DFT results

When the (110) surface of WIr3Co2 (C2/m) (7.6 Å film) is calculated with r2SCAN, the computed band-gap energy is 0.00 eV.

When tetragonal Zn4AgBa2Ge3 (P-4m2) is calculated with HSEsol, the density of states N(E) averaged over approximately EF ± 0.4 eV is 0.278 states/eV per atom.

When tetragonal Li16Au3Cu (I4/m) is calculated with r2SCAN, the density of states N(E) averaged over approximately EF ± 0.4 eV is 0.333 states/eV per atom and the mixing enthalpy with respect to I4/m AuLi4 and I4/m CuLi4 is 0.506 meV/atom.

We ran HSE06 on the point defect Zr_Hf in Heusler AlNi2Hf (Fm-3m) (substituted fraction x = 1/8) and found that its density of states N(E) averaged over approximately EF ± 0.4 eV is 0.502 states/eV per atom.

When the (11-20) surface of YCuSi (P63/mmc) (8.2 Å film) is calculated with HSE06, the work function φ is 3.58 eV.

We ran PET-OMat-S (machine-learned potential) on the point defect Mo_Sn in hexagonal SnCu3 (P63/mmc) (substituted fraction x = 1/6) and found that its energy of substitution is 2.00 eV.

Measurements on undoped SrGeO3 (cubic perovskite, Pm-3m) find a band gap of 2.7 eV. When the point defect Zr_Sr in cubic SrGeO3 (Pm-3m) (substituted fraction x = 1/8) is calculated with HSE12s, the computed largest Eg near the Fermi energy is 2.642 eV and the computed highest occupied to lowest unoccupied eigenvalue gap is 0.000 eV.

We ran DSH on orthorhombic Au2NaKSe2 (Amm2) and found that its computed largest Eg near the Fermi energy is 3.252 eV and its computed highest occupied to lowest unoccupied eigenvalue gap is 3.252 eV.

We ran r2SCAN on triclinic ordered CdAs1.25P0.75 (P1) and found that its reciprocal of the direction-averaged inverse hole effective mass is 0.614 m₀ and its mixing enthalpy with respect to Pna21 CdP2 and Pna21 CdAs2 is 21.72 meV/atom.

When the neutral point defect Ag_Pd (site 1 of 4) in tetragonal Ag2Pd9Fe (P4/mmm) (24 atoms per supercell) is calculated with PBEsol+DMFT, the highest long-lived on-site d-electron moment in the paramagnetic (PM) phase is 2.855 μ_B and the max. instantaneous d moment is 2.950 μ_B.

We ran vdW-DF3-opt1 on a (100)-oriented orthorhombic NiRb2Sb2 surface (Cmcm) (7.3 Å thick film) and found that its valence band maximum below the vacuum level is 2.56 eV.

When LaPd2Ga (P63/mmc) is calculated with LDA, the density of states N(E) averaged over approximately EF ± 0.2 eV is 0.532 states/eV per atom.

We ran r2SCAN on monoclinic GaAlNiIr2Zr3Mg (Pm) and found that its density of states N(E) averaged over approximately EF ± 0.4 eV is 0.557 states/eV per atom and its mixing enthalpy with respect to Amm2 MgZr3Ir2NiAl2 and Amm2 MgZr3Ir2NiGa2 is -0.178 meV/atom.

When a (101)-oriented tetragonal Be2SrP2 surface (I4/mmm) (10.5 Å thick film) is calculated with r2SCAN, the surface energy is 0.77 J/m².

We ran HLE16 on W substituting for Ba in Ba2LaRuO6 (R-3) (1 in 8) (remark: not the ground state; doubtful) and found that its computed largest Eg near the Fermi energy is 0.587 eV.

We ran r2SCAN on a (100)-oriented tetragonal Al2Mo2Ti surface (P4/mbm) (10.1 Å thick film) and found that its surface energy is 2.82 J/m².

When tetragonal AlRh2Mo (P4/mmm) is calculated with PBEsol, the enthalpy of formation is -0.63 eV/atom.

We ran AM05 on a (11-20) film of KPtF6 (about 7 Å thick) (remark: doubtful: the average over energy may be far from the value at the Fermi level itself, and can even change the other way) and found that its density of states N(E) averaged over approximately EF ± 0.2 eV is 1.588 states/eV per atom.

We ran PBEsol on the (010) surface of Hf2Ni2GaBi (I-42d) (8.5 Å film) and found that its computed band-gap energy is 0.00 eV.

We ran PBEsol on cubic GaCoMnNb (F-43m) (remark: without LO-TO splitting) and found that its highest phonon wavenumber at q = 0 (without LO–TO splitting) is 268 cm^-1.

When cubic Au4LaSb (F-43m) is calculated with revTPSS (remark: doubtful), the density of states N(E) averaged over approximately EF ± 0.4 eV is 0.348 states/eV per atom.

When the point defect Mg_Na (4-fold site) in cubic Sn12SrNa10 (I-43m) (substituted fraction x = 1/20) is calculated with HSE06 (remark: doubtful: it includes the strain energy of another functional's geometry), the energy of substitution is 0.71 eV.

When triclinic Pd8NbTi2 (P-1) is calculated with LDA, the density of states N(E) averaged over approximately EF ± 0.4 eV is 0.595 states/eV per atom.

We ran optB88-vdW on a 2D sheet of tetragonal TaSiTe (P4/nmm) (layer count 3) and found that its density of states N(E) averaged over approximately EF ± 0.2 eV is 0.422 states/eV per atom.